Computed values

Q: What does r²SCAN give for α-boron in R3̄m, no. 166 (uniaxial strain ε = +0.75% along [112̄0])?
A: The average volume per atom is 7.3 Å3/atom.
Experimentally, unstrained B (R-3m) has a volume of 7.32 Å³/atom (diffraction).

Task: estimate the GGA-PBEsol result for the Fe-Co-Mn-Ni compound Fe₆Co₄MnNi in C2/m, no. 12.
Answer: average volume per atom 11.0 Å3/atom

Q: What does PET-OMAD-S (machine-learned potential) give for Au₂GaAlO₄ (gold gallium aluminum oxide) in Pmma, no. 51?
A: The average volume per atom is 11.5 Å3/atom.

Task: estimate the DFT-LDA result for ordered In₀.₅Ga₀.₅Te in R3m, no. 160.
Answer: average volume per atom 31.6 Å3/atom

Task: estimate the optB88-vdW result for TlCdInI₂Br₄ in C2, no. 5.
Answer: average volume per atom 36.6 Å3/atom

Q: What does SevenNet-l3i5 (machine-learned potential) give for WSi₃O₈ in Immm, no. 71?
A: The average volume per atom is 9.2 Å3/atom.

Q: What does HSE give for ordered In₀.₂₅Ga₀.₇₅Sb in P4̄3m, no. 215?
A: The average volume per atom is 30.4 Å3/atom.

Q: What does r²SCAN give for VSbO₅ in C2/c, no. 15?
A: The average volume per atom is 14.4 Å3/atom.